| formula | symmetry | case | experiment | method | remark | result |
|---|---|---|---|---|---|---|
| ordered CdTe0.25Se0.75 | P-43m, No. 215 | - | - | PET-OMat-S (machine-learned potential) | - | formation energy -0.57 eV per atom |
| ordered Ga0.5Al0.5N | R-3m, No. 166 | +1% equibiaxial strain in (0001) | - | revPBE+D3 | - | volume 9.1 Å³ per atom |
| diamond cubic Si | Fd-3m | - | smallest direct gap 3.4 eV (300 K) | PW91 | - | calculated smallest direct gap 2.577 eV |
| GeScInSe4 | I-4m2 | +3% biaxial strain in the (001) plane | - | PBEsol | - | volume 24.5 Å³ per atom |
| Fe3Co2Pd intermetallic | Cmmm, No. 65 | - | - | PBE | - | density of states within about 0.2 eV of the Fermi level 0.947 states/eV per atom; spin polarisation near the Fermi level -72.12 %; largest spin moment on one atom 2.943 μB |
| Pd2AuAgZn2 intermetallic | P-6m2, No. 187 | - | - | SevenNet-l3i5 (machine-learned potential) | - | lowest optical phonon at the zone centre (negative if imaginary) -30.58 cm⁻¹ |
| wurtzite silicon carbide | - | - | a = 3.081, c = 5.037 Å (2H, 300 K), density 3.2 g/cm³ (2H wurtzite, single crystal, X-ray density, X-ray diffraction) | PBE | - | lattice constant a 3.098 Å; lattice constant c 5.085 Å; density 3.150 g/cm³; mean distance to the nearest neighbour 1.897 Å |
| RuAl3 intermetallic | P-6m2, No. 187 | - | - | PBEsol | - | volume 15.1 Å³ per atom |
| ordered Nb0.5Ta0.5 | P4/mmm, No. 123 | - | - | PBE | without LO-TO splitting | highest zone-center phonon frequency 183 cm⁻¹ |
| CoAg | P-6m2 | -1.2% uniaxial strain along [1-100] | - | PBE | - | net magnetic moment 0.87 μB per atom |
| hexagonal La2O3 | P-3m1 | - | static permittivity 30 (approximate) | PBEsol | - | static dielectric constant 26.1 |
| ordered Zr0.25Ti0.75O2 | C222, No. 21 | under uniaxial strain of +3% in the [001] direction, other dimensions fixed | - | PBEsol | - | mean distance to the nearest neighbour 1.966 Å; shortest distance from Zr to its first shell of neighbours 2.070 Å; longest distance from Zr to its first shell of neighbours 2.111 Å |
| NiAs-type nickel(II) sulfide | - | - | volume 13.60 Å³/atom (diffraction) | r2SCAN | - | volume 13.1 Å³ per atom |
| InGa3PAs3 | Pm, No. 6 | uniaxially strained by -1.5% along [010] | - | PBEsol | - | volume 23.2 Å³ per atom |
| AlTaCSi | R3m, No. 160 | - | - | MACE-MPA-0 (machine-learned potential) | without LO-TO splitting | highest zone-center phonon frequency 448 cm⁻¹ |
| ordered In0.75Ga0.25Se | P3m1, No. 156 | uniaxially strained by +1% along [0001] | - | LDA | - | mean electron effective mass 0.07 electron masses |
| Hg3Bi2S2Cl8 | C2/m, No. 12 | - | band gap 3.26 eV (optical measurement) | LDA | - | calculated smallest direct gap 2.798 eV |
| rock-salt palladium hydride | - | - | - | r2SCAN | - | density of states within about 0.2 eV of the Fermi level 0.228 states/eV per atom; mean Fermi velocity 7.930 10⁵ m/s |
| Mg2HgZn3S6 (magnesium mercury zinc sulfide) | P3m1, No. 156 | - | - | r2SCAN | - | hole mass (harmonic mean over directions) 0.569 m_e |
| LiInOTe | Pmm2, No. 25 | - | - | r2SCAN | doubtful: it relaxed to a cell whose proportions differ from the given one's by over 8% | volume 21.1 Å³ per atom |
| Sr2InSbN4 | C2/m, No. 12 | - | - | PBE | - | lattice constant a 11.78 Å; lattice constant b 3.458 Å; lattice constant c 5.964 Å; density 6.508 g/cm³; mean distance to the nearest neighbour 2.341 Å; β of the conventional cell 100.7 ° |
| D022 zirconium trialuminide | - | - | - | PBE | - | density of states within about 0.2 eV of the Fermi level 0.347 states/eV per atom; mean Fermi velocity 5.902 10⁵ m/s |
| SnBiInSe4 (tin bismuth indium selenide) | - | 2D sheet | - | HSE03 | doubtful | electron affinity 4.96 eV |
| EuAg4In8 | Fmmm | - | - | PBE+U | - | volume 23.8 Å³ per atom |